Computed values

crystal & symmetry & system & theory & remark & calculated E$_{gap}$ [eV] & expt. \\
\hline
ordered Cd$_{0.5}$Zn$_{0.5}$O(11-20) surface & #156 & film thickness 8.4 Å & HSE03 & - & 1.93 & - \\
rhombohedral Sb$_{2}$Se$_{3}$ & #166 & nanosheet, 1-layer-thick film & LDA & - & 0.51 & bulk Sb2Se3 (Pnma): band gap 1.2 eV (300 K) \\
YF$_{3}$(10-10) surface & #164 & film thickness 13.6 Å & PBE0@PBE & - & 10.19 & - \\
ordered Mg$_{0.5}$Cd$_{0.5}$Sn$_{0.5}$Ge$_{0.5}$O$_{3}$ & #146 & - & PBEsol & - & 1.57 & - \\
ordered In$_{0.5}$Ga$_{0.5}$S & #160 & nanosheet, 3-layer & r2SCAN+rVV10 & - & 1.51 & - \\
BAlAsBi(11-20) surface & #160 & film thickness 7.9 Å & HSE06@PBE & - & 1.00 & - \\
AlH$_{3}$(010) surface & #58 & film thickness 7.3 Å & HSE06+D3(BJ) & doubtful: the cells may differ in a second way, such as a distortion that only some of them made, so their differences needn't come from the stated change & 3.84 & bulk AlH3 (R-3c): optical gap 3.72 eV (powder, UV-vis diffuse reflectance absorption edge) \\
Hf3Zr2TiN6 & P2/m & - & PBEsol & - & 0.00 & - \\